Simulation summary

r2SCAN+rVV10 run on NbSnS2Se2 [P-3m1, No. 164] finished: D(E) averaged from about 0.2 eV below to about 0.2 eV above EF = 0.359 states/eV per atom
MACE-MPA-0 (machine-learned potential) run on PbZn3S4 [P-43m, No. 215] finished: ΔHf = -0.6 eV/atom
SCAN run on Heusler YAu2In [Fm-3m, No. 225] finished: mean atomic volume = 21 Å³ per atom [measured: volume 20.47 Å³/atom (diffraction)]
r2SCAN run on YSc2Ni3 [P4/mmm] finished: room-temperature resistivity = 13 uOhm cm
MACE-MPA-0 (machine-learned potential) run on Sn4Si3C [P3m1, No. 156], +2.25% biaxial strain in the (0001) plane finished: strain-induced change in total energy = 8.860 meV/atom, mean in-plane stress σ∥ (positive = tensile) = 2.495 GPa
r2SCAN run on In4GaP3Sb2 [R3m], -0.8% biaxial strain in the (11-20) plane finished: (11-20) out-of-plane strain = 0.649 %
PBEsol run on Sc3Ag2Zn [P4/mmm, No. 123] finished: softest optical mode frequency at q = 0 (negative if unstable) = 80.12 1/cm
PBEsol run on Ca2LaS3 [P-3m1, No. 164] finished: D(E) averaged from about 0.2 eV below to about 0.2 eV above EF = 0.266 states/eV per atom, GH = 42.14 GPa, isotropic Young's modulus in the Voigt–Reuss–Hill (VRH) scheme = 105.0 GPa, C11 = 120.7 GPa, C12 = 35.72 GPa, C13 = 49.18 GPa
LDA run on A15 V3Ga [Pm-3n, No. 223], +3% biaxial strain in the (001) plane, other dimensions held finished: D(E) averaged from about 0.2 eV below to about 0.2 eV above EF = 1.712 states/eV per atom, strain-induced change in total energy = 24.90 meV/atom, mean in-plane stress σ∥ (positive = tensile) = 10.04 GPa
r2SCAN run on Cd3HgTl4Cl4 [I-42m, No. 121] finished: ΔHf = -0.7 eV/atom
HSE06+D3(BJ) run on NbReSSe3 [P3m1, No. 156] finished: theoretical E_gap = 0.0 eV
HSE12 run on ZnGaAlSeTe3 [P1] finished: theoretical direct gap Eg,dir = 2.709 eV, harmonic average of the effective mass of holes over crystal directions = 0.320 m_e, GH = 22.51 GPa, isotropic Young's modulus in the Voigt–Reuss–Hill (VRH) scheme = 55.68 GPa, ν (Hill average) = 0.237, longitudinal acoustic velocity (polycrystalline average) = 3.592 km s⁻¹